DFT results

Formula; Symmetry; System; Theory; Result; expt.
Gd(OH)3·H2O; P21; compare: mixture; RPBE; "V_RPBE 9.97 Å^3/atom; formation energy computed using the RPBE functional -1.505 eV/atom; largest magnetic moment on any atom in GGA-RPBE 6.86 μ_B"; -
tetragonal CrF3Rb perovskite; I4/mcm; compare: mixture; RPBE; "V_RPBE 18.18 Å^3/atom; formation energy computed using the RPBE functional -2.438 eV/atom; largest magnetic moment on any atom in GGA-RPBE 3.02 μ_B"; -
B4Co5U2; Fmmm; compare: mixture; RPBE; "V_RPBE 11.31 Å^3/atom; formation energy computed using the RPBE functional -0.379 eV/atom; largest magnetic moment on any atom in GGA-RPBE 1.01 μ_B"; -
SrPdH3; Pm-3m; compare: elements; RPBE; "V_RPBE 11.73 Å^3/atom; formation energy computed using the RPBE functional -0.417 eV/atom"; -
KBaNbO4; C2/m; compare: mixture; RPBE; "V_RPBE 20.24 Å^3/atom; formation energy computed using the RPBE functional -2.548 eV/atom"; -
AlCeNi; P-62m; compare: mixture; RPBE; "V_RPBE 19.16 Å^3/atom; formation energy computed using the RPBE functional -0.573 eV/atom"; -
CuS6Zr3; R-3; compare: mixture; RPBE; "V_RPBE 21.37 Å^3/atom; formation energy computed using the RPBE functional -1.294 eV/atom"; -
B2LaRu3; P6/mmm; compare: mixture; RPBE; "V_RPBE 13.95 Å^3/atom; formation energy computed using the RPBE functional -0.395 eV/atom"; volume = 13.63 Å³/atom (diffraction)
Ca2LiTl; Fm-3m; compare: elements; RPBE; "V_RPBE 30.38 Å^3/atom; formation energy computed using the RPBE functional -0.261 eV/atom"; -
Ca2F4Sb; P-3m1; compare: mixture; RPBE; "V_RPBE 21.02 Å^3/atom; formation energy computed using the RPBE functional -3.226 eV/atom"; -
Ag3Se8Sn2Y3; R-3m; compare: mixture; RPBE; "V_RPBE 26.44 Å^3/atom; formation energy computed using the RPBE functional -0.942 eV/atom"; -
BiPbPd3S2; R-3m; compare: mixture; RPBE; "V_RPBE 22.65 Å^3/atom; formation energy computed using the RPBE functional -0.339 eV/atom"; -
CuLi2O12Re3; P-1; compare: mixture; RPBE; "V_RPBE 36.16 Å^3/atom; formation energy computed using the RPBE functional -1.698 eV/atom"; -
rock-salt lanthanum monosulfide; -; compare: elements; RPBE; "V_RPBE 26.06 Å^3/atom; formation energy computed using the RPBE functional -2.075 eV/atom"; volume = 25.08 Å³/atom (diffraction), formation enthalpy = -455 kJ/mol (298 K, thermochemical tables)
Cu2MgO4; Fd-3m; compare: mixture; RPBE; "V_RPBE 11.00 Å^3/atom; formation energy computed using the RPBE functional -0.865 eV/atom; largest magnetic moment on any atom in GGA-RPBE 0.94 μ_B"; -
OsGe4P4; P1; compare: mixture; RPBE; "V_RPBE 18.98 Å^3/atom; formation energy computed using the RPBE functional -0.147 eV/atom"; -